Simulation summary

ordered Mg0.5Zn0.5O (space group P4/mmm) (-0.75% biaxial strain in the (100) plane) was studied in GW (G₀W₀@PBE), where its computed bandgap energy equals 3.12 eV. In the lab, Mg0.5Zn0.5O (alloy, P63mc) shows a band gap of 4.5 eV (film).

LiFeS2O8 (space group C2/m) was studied in PET-OMat-S (machine-learned potential), where its volume equals 12.2 Å^3/atom.

Within LDA, manganese bismuth telluride (MnBi2Te4) (space group R-3m) is found to have a computed bandgap energy of 0.44 eV. Experimentally, MnBi2Te4 (R-3m) has a band gap of 0.17 eV (single crystal, 30 K, infrared interband onset).

Within r²SCAN, magnesium chromite (MgCr2O4) (space group I4_1/amd) (+3% biaxial strain in the (001) plane) is found to have a volume of 10.5 Å^3/atom. In experiments on unstrained MgCr2O4 (I41/amd), the volume is 10.31 Å³/atom (diffraction).

Within rVV10, ScB3Sb4 (space group Imm2) (at 3 GPa) is found to have a density ρ of 5.506 g/cm^3, a mean NN distance of 2.269 Å and an avg. 1NN shell distance (Sb site) of 2.274 Å.

Within PBE+D3(BJ), Bi4Sb2Te5Se (space group P3m1) (+1% biaxial strain in the (0001) plane) is found to have a strain energy per atom of 1.342 meV per atom and a mean in-plane stress (negative in compression) of 0.667 GPa.

copper aluminum dioxide (CuAlO2) (space group R3m) was studied in rigid-ion Morse (force field), where its incompressibility equals 205 GPa. When CuAlO2 (R-3m) is measured, the bulk modulus is 200 GPa (high-pressure X-ray diffraction).

Within vdW-DF-cx, Pt6Si2Ge (space group P-6) (remark: doubtful: it includes the strain energy of another functional's geometry) is found to have a heat of formation of -0.52 eV per atom.

ordered Ge0.5Si5.5C (space group R3m) was studied in PET-OMat-S (machine-learned potential), where its Hill-averaged shear modulus GH equals 57.83 GPa, its isotropic Young's modulus in the Voigt–Reuss–Hill (VRH) scheme equals 143.9 GPa, its C11 equals 159.3 GPa, its C12 equals 50.68 GPa, its C13 equals 51.71 GPa and its C33 equals 227.0 GPa.

Within PET-OMat-S (machine-learned potential), the Mo-Al compound MoAl (space group Cmmm) (+4.5% uniaxial strain along [100]) is found to have a frequency of the lowest Γ-point optical mode (negative values denote imaginary frequencies) of 110.9 cm⁻¹.

Within PBEsol, TaMo4 (space group R-3m) is found to have a volume of 16.2 Å^3/atom.

calcium titanium vanadium oxide (Ca2TiVO6) (space group P4/mmm) was studied in PBEsol, where its volume equals 11.0 Å^3/atom.

NaSnSb (space group P4/nmm) was studied in PBEsol, where its volume equals 32.4 Å^3/atom.

Li2CaSiO4 (space group I-42m) was studied in r²SCAN, where its heat of formation equals -2.95 eV per atom.

Within LDA, indium sesquitelluride (In2Te3) (space group Cc) is found to have a computed lowest direct bandgap of 0.339 eV. Experimentally, In2Te3 (F-43m) has a smallest direct gap of 1.14 eV (298 K).

ordered Cd0.25Hg0.75Te (space group Cm) was studied in PBE, where its volume equals 37.1 Å^3/atom.

AlBN2 (space group P-4m2) (+2.4% shear strain between [100] and [001]) was studied in LDA, where its strain energy per atom equals 3.127 meV per atom and its shear component of the stress tensor equals 5.276 GPa.

Within r²SCAN, ordered Sn0.5Si0.5O2 (space group P2_1) is found to have an electron band mass of 0.57 m_0.

Ca2Ni3O5 (space group Immm) was studied in PBE, where its volume equals 11.3 Å^3/atom.

Within r²SCAN, a two-dimensional crystal of iron dichloride (FeCl2) is found to have a workfunction of 5.44 eV.

HfZr2SiO8 (space group Cmm2) was studied in PBE, where its reciprocal of the direction-averaged inverse hole effective mass equals 2.335 m_0.

InBPSb (space group Pmm2) was studied in PBEsol (remark: without LO-TO splitting), where its highest optical phonon frequency at Γ equals 761 cm⁻¹.

rock-salt silver monochloride was studied in PBE, where its reciprocal of the direction-averaged inverse hole effective mass equals 0.732 m_0.

trimagnesium diphosphide (Mg3P2) (space group Pn-3m) (-1.5% biaxial strain in the (111) plane) was studied in SevenNet-0 (machine-learned potential), where its frequency of the lowest Γ-point optical mode (negative values denote imaginary frequencies) equals 41.45 cm⁻¹.